{"formula": "Li2Mn3B2O7", "sg": "Cc", "case": "double counting: following, kelvin: 600", "xc": "PBEsol+DMFT at 600 K", "magnetic-ion share of the DMFT DOS at the gap edge where that share is smaller (0 if gapless or if a wide band sets the gap) [%]": 25}
{"formula": "Tl3PbF5", "sg": "I4", "xc": "r2SCAN+rVV10", "E_f [eV atom⁻¹]": -2.0}
{"formula": "Li2TlMgBr6", "sg": "P-1", "xc": "r2SCAN+rVV10", "net spin moment [μB/atom]": 0.0}
{"formula": "Sc2Ni3Si", "sg": "P6_3/mmc", "xc": "DFT-r2SCAN", "excess of occupied over unoccupied states in the immediate vicinity of EF [%]": 4, "smaller of the densities of states just below and just above the Fermi level [per eV per atom]": 0.53}
{"formula": "BaNbS2", "sg": "P2/c", "xc": "DFT-r2SCAN", "atomic volume [Å³ per atom]": 23}
{"formula": "beta-Li3PO4", "xc": "DFT-r2SCAN", "compression modulus [GPa]": 77}
{"formula": "V3BN", "sg": "Cmcm", "xc": "DFT-r2SCAN", "shear modulus [GPa]": 153, "Young's modulus E [GPa]": 385}
{"formula": "Ba2HfSe4", "sg": "I4/mmm", "xc": "DFT-HSE06", "calculated Eg (direct) [eV]": 1.39}
{"formula": "CoMnFeO4", "sg": "Imma", "xc": "r2SCAN+U", "E_f [eV atom⁻¹]": -1.7}
{"formula": "Heusler Ni2VGa", "xc": "r2SCAN+rVV10", "E_f [eV atom⁻¹]": -0.3}
{"formula": "UPtAl", "sg": "P-62m", "xc": "DFT-r2SCAN", "E_f [eV atom⁻¹]": -0.9}
{"formula": "V4RuC3", "sg": "R-3m", "xc": "DFT-r2SCAN", "atomic volume [Å³ per atom]": 10}
{"formula": "Zr2BeB3", "sg": "P-6m2", "xc": "DFT-r2SCAN", "E_f [eV atom⁻¹]": -0.8}
{"formula": "Li2YScO4", "sg": "P2_1/m", "xc": "the RPA on formation and cohesion (on PBEsol's orbitals)", "formation energy from exact exchange plus RPA correlation (EXX+RPA) [eV atom⁻¹]": -3.18, "E_coh (RPA) [eV atom⁻¹]": 5.70}
{"formula": "KLiBe2As2", "sg": "P4mm", "xc": "DFT-r2SCAN", "mass density [g/cm³]": 3.07, "ΔE vs. competing phases [meV/atom]": 42, "E_coh [eV atom⁻¹]": 3.16}
{"formula": "YBiTe3", "sg": "R3m", "xc": "r2SCAN+rVV10", "E_f [eV atom⁻¹]": -1.0}
{"formula": "NaBaBi", "sg": "F-43m", "xc": "r2SCAN+rVV10", "E_f [eV atom⁻¹]": -0.9}
{"formula": "FeTiO3", "sg": "Cc", "xc": "r2SCAN+U+rVV10", "atomic volume [Å³ per atom]": 10, "observed": "FeTiO3 (R-3): volume 10.53 Å³/atom (diffraction)"}
{"formula": "Pt3Tl4Bi2", "sg": "I4/mcm", "xc": "DFT-r2SCAN", "compression modulus [GPa]": 75}
{"formula": "VO(AsO4)", "sg": "P4/n", "xc": "r2SCAN+U", "E_f [eV atom⁻¹]": -1.8}
{"formula": "Ni2(BO3)(BrO3)", "sg": "R3", "xc": "DFT-HSE06", "spin-alignment-induced bandgap narrowing in HSE06 [eV]": 0.42, "HSE06 energy gap of the FM spin configuration [eV]": 4.12}
{"formula": "KCuF3", "sg": "P4/mbm", "xc": "DFT-r2SCAN", "E_f [eV atom⁻¹]": -2.4}
{"formula": "SiO2", "sg": "Immm", "xc": "DFT-PBE", "net spin moment [μB/atom]": 0.0}
{"formula": "Mg2Ni3Ga", "sg": "P-3m1", "xc": "DFT-r2SCAN", "largest site-resolved magnetic moment [μB]": 0.33, "magnetic polarization J [T]": 0.13, "magnitude of the spin polarisation of the Fermi-level density of states [%]": 36, "energy of the lowest non-ferromagnetic order relative to the ferromagnetic state [meV per magnetic atom]": 3}
{"formula": "ZnMnS2", "sg": "P3m1", "xc": "HSE06+D3", "atomic volume [Å³ per atom]": 20}
{"formula": "PbCl2", "sg": "P3", "xc": "r2SCAN+rVV10", "mass density [g/cm³]": 5.64, "ΔE vs. competing phases [meV/atom]": 53, "E_coh [eV atom⁻¹]": 3.32, "observed": "PbCl2 (Pnma): density 5.85 g/cm³ (specific gravity), cohesive energy 797.8 kJ/mol, or 2.756 eV per atom (standard enthalpy of atomisation at 298 K)"}
{"formula": "KSeF5", "sg": "I4mm", "xc": "PBE0", "atomic volume [Å³ per atom]": 26}
{"formula": "K2IrF6", "sg": "P-3m1", "xc": "DFT-PBE", "largest site-resolved magnetic moment [μB]": 0.49, "magnetic polarization J [T]": 0.08, "magnitude of the spin polarisation of the Fermi-level density of states [%]": 100, "energy of the lowest non-ferromagnetic order relative to the ferromagnetic state [meV per magnetic atom]": 8}
{"formula": "La2CuFeO6", "sg": "R-3", "xc": "r2SCAN+U", "largest site-resolved magnetic moment [μB]": 3.76, "magnetic polarization J [T]": 0.30}
{"formula": "LuMnB2", "sg": "Pnma", "case": "double counting: fixed, kelvin: 600", "xc": "PBEsol+DMFT at 600 K with a fixed double counting, paramagnetic", "DMFT-calculated electronic gap of the paramagnet [eV]": 0.0, "DMFT mass enhancement": 2.0, "DMFT Sommerfeld coefficient Cel/T per formula unit [mJ/(mol K²)]": 6.4, "largest long-lived local moment of the paramagnet along a single axis from dynamical mean-field theory [μB]": 1.0, "maximum root-mean-square z component of the instantaneous local moment in DMFT [μB]": 2.25}
{"formula": "Li2CuHfO4", "sg": "Imm2", "xc": "DFT-r2SCAN", "atomic volume [Å³ per atom]": 10}
{"formula": "Ba2Al6S11", "sg": "P1", "xc": "HSEsol", "atomic volume [Å³ per atom]": 22}